Calculations on massicot (PbO) ((100) in-plane biaxial strain of +1%) with r2SCAN+rVV10 yield a lattice constant a of 5.899 Å, a length of lattice vector b of 5.564 Å, a lattice constant c of 4.753 Å, a D_calc of 9.503 g/cm^3, an avg. NN distance rNN of 2.224 Å and a shortest O–neighbor distance in the first coordination shell of 2.224 Å. Experimentally, PbO (Pbcm) has a = 5.489, b = 5.891, c = 4.775 Å (diffraction, on the paper's own axes). Experimentally, unstrained PbO (massicot, Pbcm) has a density of 9.642 g/cm³ (X-ray density). Calculations on InGaBAlP4 [Pm] (-3.6% [001] uniaxial strain) with HSE06 yield a lattice constant a of 6.533 Å, a length of lattice vector b of 3.810 Å, a lattice constant c of 6.405 Å, a D_calc of 3.801 g/cm^3, an avg. NN distance rNN of 2.188 Å and a shortest P–neighbor distance in the first coordination shell of 1.977 Å. Calculations on In2BP3 [I-4m2] ((001) in-plane biaxial strain of -1%) with r2SCAN yield a lattice constant a of 3.732 Å, a lattice constant c of 17.36 Å, a D_calc of 4.579 g/cm^3, an avg. NN distance rNN of 2.307 Å, a shortest B–neighbor distance in the first coordination shell of 2.137 Å and a maximum first-shell B–neighbour separation r_max of 2.137 Å. Calculations on GaAl7N8 [P3m1] with r2SCAN yield a lattice constant a of 3.116 Å, a lattice constant c of 20.03 Å, a D_calc of 3.654 g/cm^3 and an avg. NN distance rNN of 1.894 Å.